Benchmark for CoC2N4H2 (Pnnm)

### Volume
| source | value | notes |
|---|---|---|
| lab | 10.48 Å³/atom | 293 K, diffraction |
| r²SCAN+rVV10 | 9.98 Å³/atom | calculated |
| r2SCAN | 10.29 Å³/atom | calculated |